Calculated properties

| Crystal | Space group | System | expt. | Theory | Remark | Result |
|---|---|---|---|---|---|---|
| Hf3ZrSi4S4 | I4mm | - | - | DFT (PBEsol) | - | ρ_calc 7.376 g/cm³; average distance from each atom to its closest neighbor 2.573 Å; lattice parameter along the a axis 4.940 Å; cell parameter along the c axis 16.00 Å; avg. distance from Zr to its 9 NNs 2.717 Å; avg. distance from Hf to its 9 NNs 2.709 Å |
| Sn3SiGeC3 | P3m1 | two-dimensional crystal, 2-layer | - | revPBE | - | electronic density of states at the Fermi level N(EF) 0.196 states/eV per atom |
| ZrTa2C3 | P-3m1 | - | - | DFT (LDA) | - | density of electronic states g(E) within roughly 0.4 eV on either side of the Fermi level 0.295 states/eV per atom |
| ordered Sn0.5Ge0.5O2 (001) | P21/c | film thickness 10.3 Å | - | DFT (PBE) | - | surface energy σ 1.2 J/m2 |
| PbZnSe2 | R3m | two-dimensional crystal, 2-layer | - | DFT (LDA) | - | calculated min. direct gap 1.024 eV |
| InB3P2Sb2 (11-20) | R3m | film thickness 7.4 Å | - | DFT (PBE) | - | surface energy σ 0.5 J/m2 |
| KHg2 | Imma | Na incorporated on the K sublattice, substituted fraction x = 1/8 | - | optB88-vdW | doubtful: it includes the strain energy of another functional's geometry | ΔE_sub 0.1 eV |
| Si2CGe (11-20) | P63mc | film thickness 5.1 Å | - | DFT (PBEsol) | - | density of electronic states g(E) within roughly 0.2 eV on either side of the Fermi level 0.514 states/eV per atom |
| LiBaH3 | Pm-3m | neutral Li vacancy, 40-atom cell, from the pure elements | - | DFT (r2SCAN) | doubtful: it includes the strain energy of another functional's geometry | E_form 3.6 eV |
| willemite-II Si3N4 | - | - | - | DFT (PBEsol) | doubtful | direction-averaged hole mass mh (harmonic mean) 1.319 m₀ |
| Al3GaO6 | R3 | Zr substituting for Ga, 1 in 4 | - | PET-OMat-S (machine-learned potential) | - | ΔE_sub -2.3 eV |
| Fe2CoPd (001) | Cmcm | film thickness 8.1 Å | - | optB88-vdW | - | work function φ 4.6 eV |
| alpha-CdSO4 | - | In incorporated on the Cd sublattice, substituted fraction x = 1/4 | - | DFT (PBE) | - | lattice parameter along the a axis 6.690 Å; b lattice parameter 4.879 Å; cell parameter along the c axis 4.911 Å; ⟨d⟩ from the doped site to its 6 NNs 2.454 Å; relative change in mean atomic volume 2.480 % |
| FeSeS | Pmn21 | - | - | DFT (PBE) | - | CBM effective mass 1.46 m₀ |
| ZnO (10-10) | - | film thickness 11.2 Å | electron affinity = 4.6 eV ((10-10) face) | PBE+D4 | - | EA 4.9 eV |
| YSc2Ga2N5 | R-3m | neutral N-site vacancy (next to 3 Ga and 3 Sc), 30-atom supercell | - | DFT (PBEsol) | - | mean outward relaxation of the nearest neighbours around the defect 0.074 Å; largest host-atom relaxation distance 0.089 Å |